r²SCAN+D3(BJ)-ATM run on In5P2As3 (Cm, monoclinic), at p = 1.5 GPa finished: theoretical smallest direct gap = 0.613 eV [measured: In5P2As3 (alloy, F-43m): band gap = 0.79 eV (film, 77 K, photoluminescence)]
DFT-r2SCAN run on CdIn2SnO6 (R-3) finished: energy of formation = -1.68 eV per atom
MS-PBEl run on YPtAuAg (I-4m2, tetragonal), +1% strain applied along the [001] axis finished: volume = 18.5 Å³ per atom
DFT (LDA) run on WPdNi (Cmcm, orthorhombic) finished: density of states within about 0.2 eV of the Fermi level = 0.649 states/eV per atom
DFT-PBEsol run on InAl2NAs2 (Imm2) finished: lowest optical phonon at the zone centre (negative if imaginary) = 92.72 cm⁻¹
DFT (LDA) run on GaAlS3 (R3c, rhombohedral) finished: hole mass (harmonic mean over directions) = 0.589 m_e
DFT-HSE06 run on Sc2ZnGeO6 (R3, rhombohedral), +5.4% shear, axes [11-20] and [1-100] finished: theoretical band gap = 5.23 eV
DFT-r2SCAN run on KNaO (P4/nmm, tetragonal) finished: volume = 16.1 Å³ per atom
TM run on ReFe4 (I4/mmm, tetragonal) finished: energy of formation = 0.01 eV per atom
DFT-r2SCAN run on TaNiPtZn (F222, orthorhombic) finished: density = 14.56 g/cm³, mean distance to the nearest neighbour = 2.672 Å, mean distance from Ni to its 12 nearest neighbours = 2.733 Å
PET-MAD-S 1.6 (machine-learned potential) run on K2CdSnS4 (I-4, tetragonal) finished: energy of formation = -1.05 eV per atom
DFT-PBEsol run on Ni3Pd (I4/mmm, tetragonal) (remark: without LO-TO splitting) finished: top optical phonon = 277 cm⁻¹
DFT-HSE06 run on CaLaPt2Zn2 (P-3m1, trigonal), constrained to the SrLaPt2Zn2 lattice (remark: doubtful) finished: density of states within about 0.2 eV of the Fermi level = 0.593 states/eV per atom
DFT-PBEsol run on Ga3AlSb4 (Pm, monoclinic) finished: energy of formation = -0.11 eV per atom
DFT-PBEsol run on In3AlN3As (Cm, monoclinic) finished: energy of formation = -0.18 eV per atom
DFT-PBEsol run on HgZn4Te4S (I-4) (remark: without LO-TO splitting) finished: top optical phonon = 283 cm⁻¹
DFT-PBEsol run on CsNdS2 (P63/mmc, hexagonal), at p = 1 GPa finished: lattice constant a = 4.126 Å, lattice constant c = 15.68 Å, density = 4.901 g/cm³, mean distance to the nearest neighbour = 2.952 Å, shortest distance from S to its first shell of neighbours = 2.795 Å, longest distance from S to its first shell of neighbours = 2.795 Å [measured: CsNdS2 (P63/mmc) at ambient pressure: a = 4.205 Å]
DFT-r2SCAN run on LuInSe2 (R3m, rhombohedral), ε_biax = -1% in the (0001) plane finished: volume = 27.2 Å³ per atom
DFT-PBEsol run on InAlS2 (Pnma, orthorhombic), constrained to the InAlSe2 lattice finished: theoretical smallest direct gap = 1.314 eV
DFT-HSE06 run on Au3TaSe4 (P-43m, cubic) finished: elastic constant C44 = 13.67 GPa, Poisson's ratio (Hill average) = 0.271, longitudinal speed of sound in a polycrystal = 2.605 km/s, transverse speed of sound in a polycrystal = 1.459 km/s, elastic Debye temperature = 158.1 K
PET-OMAD-S (machine-learned potential) run on Cd5ZnSeS3Te2 (Cm) (remark: without LO-TO splitting) finished: top optical phonon = 290 cm⁻¹
DFT-r2SCAN run on LaAl2Si2 (P-3m1, trigonal), ε_biax = +3% in the (0001) plane (remark: without LO-TO splitting) finished: top optical phonon = 348 cm⁻¹
WC run on BaSi (Cmcm, orthorhombic) (remark: doubtful: it includes the strain energy of another functional's geometry) finished: energy of formation = -0.48 eV per atom [measured: formation enthalpy = -100 kJ/mol (give or take 0.03, by Knudsen effusion)]
DFT-PBEsol run on Ba3CoN2O (P4/mmm, tetragonal) finished: density of states within about 0.2 eV of the Fermi level = 0.421 states/eV per atom, spin polarisation near the Fermi level = 72.58 %, largest spin moment on one atom = 0.765 μB